A (100) slab of In2BAs3 (Imm2) (7.8 Å thick layer) was studied in PET-OMAD-S (machine-learned potential), where its specific surface energy equals 0.4 J m⁻².
A (11-20) slab of RbLaO2 (R-3m) (3.8 Å thick layer) was studied in AM05, where its ionization potential (IP) equals 3.0 eV.
Within SevenNet-l3i5 (machine-learned potential), Y2ScInAlN5 (Imm2) (remark: doubtful: the cell and its end members may not have kept one structure) is found to have a formation energy referenced to the Imm2 phases of Sc3InAlN5 and Y3InAlN5 of 8.21 meV atom⁻¹.
LiGd3Ag4 (Im-3m) was studied in WC (remark: doubtful), where its near-Fermi-level density of states (DOS, window half-width ≈ 0.4 eV) equals 1.463 states/eV per atom.
Within PBE+D3(BJ), a (111) slab of fluorite-type AuGa2 (7.2 Å thick layer) is found to have a workfunction of 4.1 eV.
MgTiO3 (P4mm) was studied in GGA-PBEsol, where its mean electronic dielectric constant ε_∞ equals 4.233, its long-wavelength index of refraction (isotropic average) equals 2.057 and its birefringence n_∥ − n_⊥ relative to the optic axis equals -0.066. Measurements on MgTiO3 (geikielite (hexagonal), R-3) find a refractive index of 2.19 (mean index).
Within GGA-PBEsol, a (100) slab of polar orthorhombic hafnium oxide (Pca21) (7.8 Å thick layer) is found to have an E_vac − E_CBM of 1.7 eV. In the lab, HfO2 (phase not stated) shows an electron affinity of 2.7 eV.
A free-standing 2D crystal of carbon (R-3m) (N = 2 layers) was studied in LDA, where its workfunction equals 4.6 eV. As measured, C (graphene, P63/mmc) has a work function of 4.39 eV (monolayer, threshold X-PEEM).
Within PBE0@PBE, a (110) slab of Rb4HCl3 (P4/mmm) (16.2 Å thick layer) is found to have an ionization potential (IP) of 5.0 eV.
Pb on the Ga site (site 4 of 5) in Ga5AlSb6 (P3m1) (substituted fraction x = 1/15) was studied in r²SCAN (remark: doubtful), where its energy of substitution equals 1.2 eV.
Within HSE06@PBE, a (001) slab of anatase-type zirconia (8.1 Å thick layer) is found to have an E_vac − E_CBM of 2.0 eV. In the lab, ZrO2 (phase not stated) shows an electron affinity of 2.4 eV.
Within GGA-PBEsol, a neutral Cu-site vacancy (site 4 of 4) in AgCu7O4 (C2/m) (pure-element reservoirs, 36-atom supercell) is found to have a formation energy E_f of 0.7 eV.
A neutral Ga-site vacancy in LaGa2 (Cmmm) ((11-20)-oriented, in-plane biaxial strain of -2.4%, supercell size 24 atoms) was studied in GGA-PBEsol, where its near-Fermi-level density of states (DOS, window half-width ≈ 0.4 eV) equals 0.701 states/eV per atom.
ordered InTe0.5S0.5 (P3m1) was studied in r²SCAN+D3(BJ)-ATM, where its cell volume per atom equals 31 Å3/atom.
Within GGA-PBEsol, GaAlO3 (R3c) is found to have a c44 of 109.2 GPa, a ν_H of 0.273, a longitudinal sound velocity v_l (polycrystalline) of 8.642 km s⁻¹, a transverse sound velocity v_t of the polycrystalline aggregate of 4.830 km s⁻¹ and a Θ_D (elastic) of 766.4 K.
Within rev-vdW-DF2, I on the Se site (site 2 of 2) in ordered As2Se0.5S0.5 (P3m1) (substituted fraction x = 1/6) (remark: doubtful) is found to have a near-Fermi-level density of states (DOS, window half-width ≈ 0.4 eV) of 0.342 states/eV per atom.
A (100) slab of InGa2P3 (Imm2) (7.9 Å thick layer) was studied in HSE06@PBE, where its E_vac − E_CBM equals 3.8 eV.
AgSbS3 (C2/m) was studied in PET-MAD-S 1.6 (machine-learned potential), where its G_H equals 7.53 GPa, its Young's modulus E in the Hill approximation equals 19.31 GPa, its highest Gamma-point phonon wavenumber of the calculated cell equals 405.5 1/cm, its ν_H equals 0.283, its longitudinal sound velocity v_l (polycrystalline) equals 2.429 km s⁻¹ and its transverse sound velocity v_t of the polycrystalline aggregate equals 1.337 km s⁻¹.
The (101) surface of ThCr2Si2-type BaCo2As2 (I4/mmm) (3.8 Å film) was studied in GGA-PBE, where its avg. NN distance r_NN equals 2.474 angstrom, its distance between the top and bottom atomic planes of the slab equals 2.782 angstrom and its minimum nearest-neighbour distance equals 2.269 angstrom.
Cd3HgZnTe5 (Cm) was studied in GGA-PBEsol, where its minimum nearest-neighbour distance equals 2.632 angstrom.
The (11-20) surface of Nb2CN (P3m1) (9.9 Å film) was studied in vdW-DF-C09 (remark: doubtful: it includes the strain energy of another functional's geometry), where its specific surface energy equals 1.9 J m⁻².
Within HSE, a neutral C-site vacancy (next to 2 C and 2 Si) in C3Si (P-4m2) ((001)-oriented, in-plane biaxial strain of +1%, supercell size 32 atoms) (remark: doubtful) is found to have a total spin moment m_s of the cell of 0.000 Bohr magnetons.
Within GGA-PBEsol, Pb on the Mo site in beta-molybdenum digermanide (+1% (001) epitaxial strain, dopant fraction 1/9) is found to have an energy of substitution of 4.7 eV.
Neutral H in an interstitial position in disilicon dinitride oxide (Cmc21) (pure-element reservoirs, 40-atom supercell) was studied in r²SCAN, where its formation energy E_f equals 2.4 eV.